Simulation summary

ordered Mg₀.₅Zn₀.₅O in P3m1, substitutional Bi impurity at the Mg site (Bi_Mg) (site 2 of 2), 1-in-8 replacement; DFT (PBEsol); length of lattice vector a: 3.316 Å; c-axis length: 10.46 Å; average bond length at the dopant site (4 nearest neighbors): 2.221 Å; relative change in volume per atom: 4.945 %
RuIr₂NiSi₈ in Pmmm; PET-OMat-S (machine-learned potential); polycrystalline shear modulus in the Voigt-Reuss-Hill approximation: 37.18 GPa; Hill-averaged Young's modulus: 104.0 GPa; highest Γ-point phonon frequency of the simulation cell: 373.7 cm-1
rutile MoO₂, (001)-oriented surface, thickness t = 7.9 Å; DFT-LDA (remark: doubtful: the cells may differ in a second way, such as a distortion that only some of them made, so their differences needn't come from the stated change); magnetic moment per atom: 0.00 μ_B/atom
Li₄Ag₂InBi in R3m, (11-20)-oriented surface, thickness t = 9.3 Å; DFT (PBEsol); E_surf: 0.70 J/m²
Ba₂LaNbO₆ in C2/m, (010)-oriented surface, thickness t = 9.2 Å; DFT (PBE); nearest-neighbor distance averaged over all atoms: 2.171 Å; slab thickness between the outermost nuclei: 8.655 Å; minimum distance between any two atoms: 1.859 Å
ordered Al₀.₇₅In₀.₂₅N in Pm-3m; DFT (PBEsol); enthalpy of mixing ΔH_mix from the Fm-3m end members AlN and InN: 240.8 meV per atom
PdPtF₆ in R-3, (11-20)-oriented surface, thickness t = 5.3 Å; DFT (PBEsol) (remark: doubtful: it includes the strain energy of another functional's geometry); E_surf: 0.72 J/m²
Cu₂ZnSnS₄ in I-42m, substitutional In impurity at the Sn site (In_Sn), 1-in-4 replacement; DFT (PBEsol); length of lattice vector a: 5.370 Å; c-axis length: 10.81 Å; average bond length at the dopant site (4 nearest neighbors): 2.461 Å; relative change in volume per atom: -0.111 %
ordered GaTe₀.₅Se₀.₅ in R3m; DFT-LDA (remark: doubtful: the gap is so narrow that the bands may be inverted); effective mass of electrons: 0.08 m_0
ordered Sc₀.₅Al₀.₅N in P4/mmm; DFT (PBEsol); volume per atom: 9.9 Å³ per atom
RhWO₂S₂ in Cmmm, (010)-oriented surface, thickness t = 4.0 Å; DFT (PBEsol); nearest-neighbor distance averaged over all atoms: 2.119 Å; slab thickness between the outermost nuclei: 3.339 Å; minimum distance between any two atoms: 1.996 Å
Zr₃CN, film with its surfaces parallel to the (0001) planes, approximately 10 Å thick, with B on the outermost C sites; DFT (PBEsol); E_vac − EF: 5.02 eV
ordered Ga₀.₂Al₀.₈As₀.₆Sb₀.₄ in R3m; PET-OMat-S (machine-learned potential); B0: 56 GPa
ZnTe in F-43m, Li substituting for Zn, 1 in 16; MACE-MPA-0+D3(BJ) (machine-learned potential); ΔE_sub: -0.57 eV
stishovite (SiO₂) in P4₂/mnm, (110)-oriented surface, thickness t = 8.9 Å; DFT-LDA (remark: doubtful: it includes the strain energy of another functional's geometry); E_surf: 1.74 J/m²; vs measured: SiO2 (phase not stated): mean surface energy = 0.2577 J/m² (powder, filler surface in air, sum of dispersion and polar components, gravimetric wetting measurement)
alpha-GeSe in Pnma, sheet, 1 layer; DFT-LDA; conduction band minimum below the vacuum level: 3.69 eV; vs measured: GeSe (Pnma): electron affinity = 4.27 eV (ionisation energy less the band gap)
ordered AlP₀.₄As₀.₆ in R3m, (11-20)-oriented surface, thickness t = 4.0 Å; DFT (PBE); nearest-neighbor distance averaged over all atoms: 2.361 Å; slab thickness between the outermost nuclei: 2.577 Å; minimum distance between any two atoms: 2.302 Å
WNbSi₄ in I4₁/amd, (001)-oriented surface, thickness t = 8.0 Å; DFT (PBEsol); DOS within ~0.2 eV of EF: 0.439 states/eV per atom
PdSe₂ in Pa-3, substitutional P impurity at the Se site (P_Se), 1-in-16 replacement; PET-OMAD-S (machine-learned potential); ΔE_sub: -0.16 eV
MgAl2 in Cmcm, neutral Mg vacancy, 36-atom cell; DFT (r2SCAN); DOS within ~0.4 eV of EF: 0.412 states/eV per atom
Cd₂NF in R-3m, (11-20)-oriented surface, thickness t = 6.9 Å; PBEsol+D3(BJ) (remark: doubtful); DOS within ~0.2 eV of EF: 0.182 states/eV per atom
ordered CuIn₀.₅Ga₀.₅Se₂ in I-4, substitutional Mg impurity at the Cu site (Mg_Cu) (site 1 of 2), 1-in-8 replacement; DFT (PBEsol); ΔE_sub: -0.84 eV
Pt2Mo-type VNi₂ in Immm, (001)-oriented surface, thickness t = 7.5 Å; DFT (PBEsol); E_surf: 3.08 J/m²
Pb₃C₂Ge in P3m1, (11-20)-oriented surface, thickness t = 5.9 Å; DFT (r2SCAN); ionisation energy: 4.19 eV